the study of a defect (r2SCAN, against HSE06's band edges) predicts that O vacancy in Sr2AlNbO6 (Fm-3m) has a defect formation enthalpy at mid-gap E$_{F}$ under the growth conditions most favourable to the defect of -0.94 eV.
r2SCAN meta-GGA predicts that calcium ferrite-type NaRh$_{2}$O$_{4}$ (remark: the magnetic order is undecided) has a net spin moment of 0.14 Bohr magnetons per atom.
r2SCAN meta-GGA gives Ni3Ga (Pm-3m) a mass per unit volume of 9.21 g/cm3, an energy relative to competing phases of -23 meV per atom, an atomisation energy per atom of 4.48 eV/atom and a total DOS at the Fermi energy of 0.52 per eV per atom.
r2SCAN meta-GGA predicts that a (131) slab of V$_{5}$B$_{6}$ (Cmmm, No. 65) has a work function of 4.67 eV.
r2SCAN, quasi-harmonic to first order predicts that monoclinic zirconium oxide has a r²SCAN linear thermal expansion coefficient α$_{c}$ at room temperature of 9.7 ppm/°C. Measurements on ZrO2 (P21/c) find a linear thermal expansion coefficient of 8.3 10⁻⁶/K (baddeleyite (monoclinic)).
r2SCAN meta-GGA predicts that Fe$_{5}$GaAl$_{4}$ (P4/mmm, No. 123) has an incompressibility of 141 GPa.
r2SCAN meta-GGA predicts that NiB4 (R-3m) has a net spin moment of 0.00 Bohr magnetons per atom.
r2SCAN meta-GGA gives a (001) slab of CuHg$_{2}$GaS$_{4}$ (I$\bar{4}$2m, No. 121) a γ$_{surf}$ of 0.31 J/m^2.
r2SCAN meta-GGA predicts that Cu$_{2}$AlS$_{3}$ (Cc, No. 9) has a shear modulus G of 30 GPa and an elastic modulus (E) of 80 GPa.
r2SCAN meta-GGA predicts that LaCo$_{2}$Ga$_{5}$ (Immm, No. 71) has an incompressibility of 94 GPa.
r2SCAN+rVV10 gives a (11$\bar{2}$0) slab of HgCd$_{4}$Te$_{5}$ (R3m, No. 160) a γ$_{surf}$ of 0.35 J/m^2.
r2SCAN+rVV10 gives Hg$_{2}$Zn$_{2}$TeSe$_{3}$ (C2, No. 5) a mass per unit volume of 6.95 g/cm3, an energy relative to competing phases of 47 meV per atom and an atomisation energy per atom of 2.40 eV/atom.
HSE06 hybrid DFT gives AgZn$_{2}$GaSe$_{4}$ (I$\bar{4}$2m, No. 121) a formation enthalpy of -0.72 eV/atom.
r2SCAN+rVV10 predicts that NbTe4 (P4/mcc) has a cell volume per atom of 29.4 Å^3/atom. Experimentally, it has a volume of 28.88 Å³/atom (diffraction).
r2SCAN+U predicts that 6H-BaFeO$_{3}$ (remark: the magnetic order is undecided) has a net spin moment of 0.00 Bohr magnetons per atom. In experiments on BaFeO3 (cubic perovskite, Pm-3m), the saturation moment per atom is 0.7 μB (powder, in a saturating field, magnetisation).
r2SCAN+DMFT at 600 K with a fixed double counting, paramagnetic predicts that TiNiPt$_{6}$ (P4/mmm, No. 123) (double counting: fixed, bands: r2scan, kelvin: 600) has a paramagnetic DMFT band gap of 0.0 eV, a DFT+DMFT mass enhancement factor of 1.41, a DMFT electronic specific heat coefficient per formula unit of 26.1 mJ/(mol K²), a largest long-lived local moment along one axis in paramagnetic DMFT of 0.43 μB and a maximum DMFT instantaneous local moment √⟨m_z²⟩ of 1.53 μB.
r2SCAN meta-GGA gives the (101) surface of LaBO3 (Pnma) an ionization energy of 5.70 eV.
r2SCAN+rVV10 predicts that MgZn$_{2}$Te$_{3}$ (Cc, No. 9) has a shear modulus G of 20 GPa and an elastic modulus (E) of 52 GPa.
r2SCAN meta-GGA gives Fe$_{4}$Ti$_{2}$O$_{9}$ (Cc, No. 9) a net spin moment of 0.00 Bohr magnetons per atom.
r2SCAN meta-GGA gives a (31$\bar{1}$) slab of Be$_{2}$Ge$_{2}$As$_{3}$P (C2, No. 5) (remark: may be polar) a γ$_{surf}$ of 1.07 J/m^2.
r2SCAN+U predicts that spiroffite-type Co$_{2}$Te$_{3}$O$_{8}$ has a calculated minimum direct band gap of 3.23 eV.
r2SCAN meta-GGA predicts that the (010) surface of ZnAl2GeN4 (Pmn21) has a γ$_{surf}$ of 1.98 J/m^2.
the relaxation of a second structure type (r2SCAN+rVV10) predicts that wurtzite indium(III) phosphide has a DFT bandgap shift ΔE$_{g}$ on going to the rocksalt phase of -1.13 eV and a ΔV/V$_{0}$ (original phase → B1) of -19.5 %.
G0W0@r2SCAN gives Ba$_{4}$Bi$_{2}$O$_{9}$ (P6$_{3}$/mmc, No. 194) a G0W0-corrected r2SCAN minimum direct band gap of 3.93 eV and a difference between the direct and fundamental band gaps (G0W0 from r2SCAN) of 0.02 eV.